[r2SCAN+rVV10] CuHg₂AlTe₄ (I4̄): V/N = 31 Å³/atom
[r2SCAN] Co₅Ir₃ (C2/c): V/N = 12 Å³/atom
[PBEsol] NaGaP (C2/m): V/N = 21 Å³/atom
[PBEsol] Zr₃₆TaGe₁₇N₁₈ (P6̄m2): V/N = 16 Å³/atom
[r2SCANh] beta'-Mo₉O₂₆: V/N = 14 Å³/atom; vs expt.: volume = 13.86 Å³/atom (diffraction)
[r2SCAN+rVV10] Ba2Ca(BO3)2 (C2/m): V/N = 14 Å³/atom; vs expt.: volume = 13.76 Å³/atom (diffraction)
[r2SCAN] ScZrGe4 (Amm2): V/N = 18 Å³/atom
[r2SCAN+rVV10] RbYTe₂ (R3̄m): V/N = 37 Å³/atom
[r2SCAN] ordered Mg₀.₈Hg₀.₂ (I4/m): V/N = 21 Å³/atom
[r2SCAN] ScMg₂Cu (Cmcm): V/N = 20 Å³/atom
[r2SCAN] Cd24Zn7WO32 (Cm): V/N = 15 Å³/atom
[r2SCAN] Rh₁₇S₁₅ (Pm3̄m): V/N = 15 Å³/atom